Within r²SCAN, MnVO₂ (R3̄m) is found to have a B_0 of 173 GPa. Within r²SCAN, Sr2IrO4 (I41/acd) is found to have a B_0 of 142 GPa. Experiment gives it a bulk modulus of 162 GPa (20 K, synchrotron powder XRD in a diamond anvil cell with helium). Within r²SCAN, CeCoB₄ (I4/mmm) is found to have a B_0 of 203 GPa. Within r²SCAN+U, Li2CuVO4 (Pmn21) is found to have a B_0 of 86 GPa. NbO(PO₄) (Cc) was studied in r²SCAN, where its B_0 equals 67 GPa. Within r²SCAN, BeB2O4 (I-42d) is found to have a B_0 of 291 GPa. Sb₂As₂Se₃ (R3̄m) was studied in r²SCAN+D4, where its B_0 equals 36 GPa. Zr2Ta3W (R-3m) was studied in r²SCAN, where its B_0 equals 171 GPa. Co₂ZrO₄ (I4₁/a) was studied in r²SCAN, where its B_0 equals 200 GPa. Mg₈VO₉ (P3̄1m) was studied in r²SCAN, where its B_0 equals 169 GPa. CdFe₂Mo₂O₁₀ (P2₁/c) was studied in r²SCAN+U, where its B_0 equals 89 GPa. Within r²SCAN+rVV10, AgInPo₂ (I4̄2d) is found to have a B_0 of 37 GPa. Within r²SCAN, Ni₅AlP (P4/mmm) is found to have a B_0 of 206 GPa. LaTh₃Cr₈Si₈ (P4/mmm) was studied in r²SCAN, where its B_0 equals 111 GPa. Within r²SCAN+U, Ni₃MoO₆ (R3) is found to have a B_0 of 172 GPa. Within r²SCAN, Hf₃O₄H₄ (P2/c) is found to have a B_0 of 208 GPa. BeSiN2 (Pmc21) was studied in r²SCAN, where its B_0 equals 243 GPa. Within r²SCAN, Zr₄O (Cmce) is found to have a B_0 of 124 GPa. Within r²SCAN, Ti4Fe3Rh4Sn4 (P-43m) is found to have a B_0 of 161 GPa. Sr2MoO4 (P21/c) was studied in r²SCAN+U, where its B_0 equals 121 GPa. Ba₄TiNb₃O₁₂ (Im3̄m) was studied in r²SCAN, where its B_0 equals 182 GPa. Within r²SCAN, FeTe (I-4m2) is found to have a B_0 of 45 GPa. MnPd₄B (Cmmm) was studied in r²SCAN, where its B_0 equals 149 GPa. Within r²SCAN, TcAs₄ (Cc) is found to have a B_0 of 116 GPa. ScVIr₅SnB₂ (Pmc2₁) was studied in r²SCAN, where its B_0 equals 246 GPa. BeMnF₆ (Cc) was studied in r²SCAN, where its B_0 equals 22 GPa. Li₆MgNiCr₆O₁₄ (R3̄) was studied in r²SCAN+U, where its B_0 equals 149 GPa. CoGe₂S₄ (C2) was studied in r²SCAN, where its B_0 equals 35 GPa. CoFeScO4 (R3m) was studied in r²SCAN+U, where its B_0 equals 177 GPa. FeIn2GaAlO6N (P63mc) was studied in r²SCAN+U, where its B_0 equals 196 GPa. Within r²SCAN, MgSc₂S₄ (Cmcm) is found to have a B_0 of 78 GPa. HfZn3 (Cmcm) was studied in r²SCAN, where its B_0 equals 115 GPa.